Task: estimate the r2SCAN+rVV10 result for delafossite AgAlO2 (space group R-3m).
Answer: calculated band gap 1.87 eV
In experiments on it, the band gap is 3.2 eV (3-layer polytype, powder, diffuse reflectance).

Task: estimate the r2SCAN+rVV10 result for Ga1 Ir1 V1 (space group I4mm).
Answer: energy of formation -0.46 eV per atom

Task: estimate the r2SCAN meta-GGA result for Pd1 Rh2 Zn3 (space group P4/mmm) (at 8 GPa).
Answer: lattice constant a 2.962 Å, lattice constant c 8.858 Å, density 10.86 g/cm³, mean distance to the nearest neighbour 2.550 Å, shortest distance from Pd to its first shell of neighbours 2.592 Å and longest distance from Pd to its first shell of neighbours 2.592 Å

Q: What does r2SCAN meta-GGA give for Zn3AsBr3 (space group Pm)?
A: The mean electronic relative permittivity is 4.696 and the long-wavelength refractive index (mean over directions) is 2.167.